{"compound": "CuO", "space_group": "P42/mmc", "system": "Pd atom occupying a Cu lattice site (PdCu), 12.5% Pd doping", "method": "BEEF-vdW", "density of states N(E) averaged over approximately E_F ± 0.4 eV [states/eV per atom]": 0.559}
{"compound": "TaGe2", "space_group": "P6222", "method": "TASK", "density of states N(E) averaged over approximately E_F ± 0.4 eV [states/eV per atom]": 0.278}
{"compound": "VCrMnGe", "space_group": "F-43m", "system": "(110) surface, 6.1 Å film", "method": "r2SCAN+rVV10", "remark": "doubtful", "density of states N(E) averaged over approximately E_F ± 0.2 eV [states/eV per atom]": 0.561, "degree of spin polarisation around E_F [%]": -39.26, "maximum spin magnetic moment on a single atom [μ_B]": 3.250}
{"compound": "Ta3Bi2S6", "space_group": "P63/mcm", "system": "neutral He at an interstitial site (He_i), 44-atom supercell", "method": "r2SCAN", "density of states N(E) averaged over approximately E_F ± 0.4 eV [states/eV per atom]": 0.355}
{"compound": "YAgAl4Ge2", "space_group": "R-3m", "system": "(11-20) slab, 6.3 Å thick film", "method": "r2SCAN", "electron work function [eV]": 4.02}
{"compound": "NiCu", "space_group": "I41/amd", "system": "(001) slab, 12.2 Å thick film", "method": "EAM (force field)", "surface formation energy [J m⁻²]": 2.70}
{"compound": "InGa6Sb7", "space_group": "P1", "system": "neutral Sb interstitial (Sb_i), 28-atom supercell", "method": "r2SCAN", "largest host-atom relaxation distance [Å]": 2.066}
{"compound": "PbSbO2I", "space_group": "Cmcm", "system": "(100) slab, 8.6 Å thick film", "method": "HSE06", "calculated direct band gap [eV]": 2.212, "experiment": "bulk PbSbO2I (alloy, I4/mmm): band gap = 2.48 eV (UV/Vis diffuse reflectance)"}